[GGA-PBEsol] wurtzite InN (P6₃mc, no. 186), (112̄0) surface, 3.5 Å slab: mean distance to the nearest neighbour = 2.047 Å, distance between the film's outermost nuclei = 1.827 Å, shortest distance between two atoms = 2.047 Å
[LDA] CuO (P4₂/mmc, no. 131): density of states within about 0.4 eV of the Fermi level = 0.561 states/eV per atom
[MEAM (force field)] Cu₂Ni (Fm3̄m, no. 225), (111) surface, 19.0 Å slab: surface energy = 0.94 J/m2
[GGA-PBEsol] YPbPS, (110) film, about 12 Å thick (on the ordered crystal's own axes), with Bi for the outermost Y: work function = 3.78 eV
[HSE06@PBE] Al₂B₃As₂P₃ (Cm, no. 8): calculated band gap = 0.97 eV
[MACE-MPA-0+D3(BJ) (machine-learned potential)] ordered Hg₀.₈Zn₀.₂Te (I4̄m2, no. 119): shear modulus (Hill average) = 13.70 GPa, Young's modulus (Hill average) = 36.99 GPa, elastic constant C11 = 64.69 GPa, elastic constant C12 = 22.03 GPa, elastic constant C13 = 36.56 GPa, elastic constant C33 = 51.75 GPa
[PBE+D3(BJ)] ordered WS₁.₅Se₀.₅ (P3̄m1, no. 164), niobium dopant on a tungsten site (Nb(W)) (next to 3 S and 3 Se), 8.33% Nb doping: lattice constant a = 3.199 Å, lattice constant c = 24.43 Å, mean distance from the doped site to its 6 nearest neighbours = 2.496 Å, change in volume per atom = 0.207 %
[GGA-PBEsol] orthorhombic PbCsBr₃, (010) surface, 4.5 Å slab: calculated smallest direct gap = 3.784 eV
[GGA-PBE] ZnNiLaSi (Cmmm, no. 65) (remark: without LO-TO splitting): highest zone-center phonon frequency = 355 cm-1
[r2SCAN+D3(BJ)-ATM] ZnHg₂S₂Se (P3m1, no. 156), (112̄0) surface, 6.2 Å slab: electron affinity = 4.48 eV
[r2SCAN+D3(BJ)] BiSb5Te9 (P1), neutral Sb-on-Te antisite (site 9 of 9), 30-atom cell, from the pure elements: formation energy = 0.86 eV
[GGA-PBEsol] AlGaIn₂SbAs₃ (Pmm2, no. 25): mean distance from As to its 4 nearest neighbours = 2.563 Å
[GGA-PBEsol] HgMg₅STeSe₄ (Cm, no. 8): density = 4.080 g/cm³, mean distance to the nearest neighbour = 2.560 Å, lattice constant a = 15.63 Å, lattice constant b = 4.264 Å, lattice constant c = 10.09 Å, β of the conventional cell = 105.1 °
[r²SCAN] NbHfSeSTe₂, atomically thin sheet: density of states within about 0.4 eV of the Fermi level = 0.466 states/eV per atom
[GGA-PBE] Bi₄Ni₃ (C2/m, no. 12), (001) surface, 5.5 Å slab: surface energy = 0.20 J/m2
[WC] In₃PAs₂ (Imm2, no. 44), (010) surface, 12.7 Å slab: ionization energy = 4.77 eV
[WC] Mg3ZnO4 (P3m1), (11-20) surface, 4.9 Å film (remark: doubtful: it includes the strain energy of another functional's geometry): surface energy = 1.44 J/m2
[LDA] TiMnGa2 (Pmmm), (110) surface, 8.8 Å film: calculated band gap = 0.00 eV
[GGA-PBEsol] rock-salt CaS (Fm-3m), (110) surface, 10.0 Å film: mean distance to the nearest neighbour = 2.747 Å, distance between the film's outermost nuclei = 7.964 Å, shortest distance between two atoms = 2.697 Å
[HSE06@PBE] cubic perovskite AlYO₃: calculated band gap = 4.70 eV
[GGA-PBE] K5Te3 (I4/m): lattice constant a = 13.84 Å, lattice constant c = 6.538 Å; vs measured: a = 13.742, c = 6.364 Å (diffraction)
[revTPSS] Sn₂CdMgO₆ (R3, no. 146), neutral interstitial copper atom (Cuᵢ), 40-atom cell, chemical potentials of the pure elements (remark: doubtful: it includes the strain energy of another functional's geometry): formation energy = 3.41 eV
[HSE06@PBE] ordered PbS₀.₈Te₀.₂ (I4/m, no. 87), neutral tellurium antisite on the sulfur site (Te(S)), calculated in a cell of 30 atoms: calculated widest gap near the Fermi level = 0.547 eV, calculated gap between filled and empty levels = 0.547 eV
[LDA] MnS (Fm3̄m, no. 225), (001) surface, 9.9 Å slab (remark: not the ground state): net magnetic moment = 1.86 μB/atom